C22H12N2O2S in P-1 by rVV10 => a 7.117 Å, cell parameter along the b axis 10.50 Å, c 10.60 Å, ρ_calc 1.582 g/cm³, ⟨d_NN⟩ 1.207 Å, smallest first-neighbour distance of oxygen 1.456 Å [experimental value: a = 7.175, b = 10.612, c = 10.682 Å (173.1 K, X-ray diffraction, on the paper's own axes)]
Cu2SiSe3 in Cc, +0.75% biaxial strain in the (010) plane by r2SCAN => a 6.727 Å, cell parameter along the b axis 11.67 Å, c 6.728 Å, ρ_calc 5.198 g/cm³, ⟨d_NN⟩ 2.326 Å, smallest first-neighbour distance of silicon 2.263 Å [experimental value: Cu2SiSe3 (Cc): a = 6.669, b = 11.797, c = 6.633 Å (single crystal, single-crystal X-ray diffraction, on the paper's own axes); unstrained Cu2SiSe3 (β, monoclinic, Cc): density = 5.15 g/cm³]
TiMoGe4 in F222 by r2SCAN => a 4.898 Å, cell parameter along the b axis 8.709 Å, c 8.723 Å, ρ_calc 7.754 g/cm³, ⟨d_NN⟩ 2.588 Å
Cd3Hg3S4Te2 in P3m1 by r2SCAN => a 4.331 Å, c 21.28 Å, ρ_calc 6.353 g/cm³, ⟨d_NN⟩ 2.609 Å
CrRh4 in I4/m, biaxial ε_∥ = -1%, (001) plane by r2SCAN => a 5.935 Å, c 3.847 Å, ρ_calc 11.37 g/cm³, ⟨d_NN⟩ 2.640 Å, smallest first-neighbour distance of chromium 2.640 Å, largest Cr–ligand distance in the first coordination shell 2.691 Å
Y3Ni2MnAl3 in P-62m, biaxial ε_∥ = -1.5%, (0001) plane by PBEsol => a 6.814 Å, c 3.996 Å, ρ_calc 5.375 g/cm³, ⟨d_NN⟩ 2.690 Å, smallest first-neighbour distance of manganese 2.592 Å, largest Mn–ligand distance in the first coordination shell 2.859 Å
Pb3SeTe2 in I4/mmm by PBEsol => a 4.486 Å, c 18.98 Å, ρ_calc 8.313 g/cm³, ⟨d_NN⟩ 3.108 Å
VHfCN in R3m, ε_[1-100] = -1.5%, uniaxial by r2SCAN => a 3.064 Å, c 15.09 Å, ρ_calc 10.28 g/cm³, ⟨d_NN⟩ 2.132 Å, smallest first-neighbour distance of vanadium 2.085 Å, largest V–ligand distance in the first coordination shell 2.181 Å
Pt2Al3 in P-3m1 by r2SCAN => a 4.210 Å, c 5.186 Å, ρ_calc 9.826 g/cm³, ⟨d_NN⟩ 2.511 Å, smallest first-neighbour distance of platinum 2.493 Å, largest Pt–ligand distance in the first coordination shell 2.981 Å [experimental value: a = 4.207, c = 5.173 Å (Ni2Al3 type, powder XRD with LaB6 standard); Pt2Al3 (phase not stated): density = 9.862 g/cm³ (phase stable below 1794 K, X-ray)]
Zr2FeRh in Cmmm by r2SCAN => a 6.505 Å, cell parameter along the b axis 12.93 Å, c 3.249 Å, ρ_calc 8.293 g/cm³, ⟨d_NN⟩ 2.794 Å, shortest Rh nearest-neighbor distance 2.819 Å
CuPtNi2Al2 in Amm2, ε_[001] = -1.6%, uniaxial by r2SCAN => a 3.632 Å, cell parameter along the b axis 3.757 Å, c 10.92 Å, ρ_calc 9.582 g/cm³, ⟨d_NN⟩ 2.515 Å, smallest first-neighbour distance of copper 2.526 Å
CrAs2 in Pnnm, parallel spins by PBEsol => a 5.368 Å, cell parameter along the b axis 6.216 Å, c 3.008 Å, ρ_calc 6.678 g/cm³, ⟨d_NN⟩ 2.444 Å
BaNb5O8 in P4/m by r2SCAN => a 6.623 Å, c 4.119 Å, ρ_calc 6.709 g/cm³, ⟨d_NN⟩ 2.131 Å, smallest first-neighbour distance of oxygen 2.062 Å, largest O–ligand distance in the first coordination shell 2.160 Å
ScNiO3 in Pnma, spin-polarized, FM by r2SCAN => a 5.328 Å, cell parameter along the b axis 7.261 Å, c 4.938 Å, ρ_calc 5.273 g/cm³, ⟨d_NN⟩ 1.949 Å
Ag8CuSn3 in P3m1, at p = 0.5 GPa by r²SCAN+D3(BJ) (remark: doubtful: the k-mesh, or the interpolation on it, may be too coarse) => a 3.027 Å, c 28.36 Å
Ba4AsS3 in Pm-3m by r2SCAN => a 6.485 Å, ρ_calc 4.386 g/cm³, ⟨d_NN⟩ 3.243 Å, smallest first-neighbour distance of barium 3.243 Å, largest Ba–ligand distance in the first coordination shell 3.243 Å